formula  space group  theory  result  experiment
RhCaN  P4/mmm  rev-vdW-DF2  lowest optical phonon frequency at Γ (imaginary shown as negative) 160.9 1/cm  -
CuPd  C2/m  r²SCAN+D3(BJ)  average volume per atom 13.0 Å³/atom  CuPd (Pm-3m): volume = 13.34 Å³/atom (diffraction)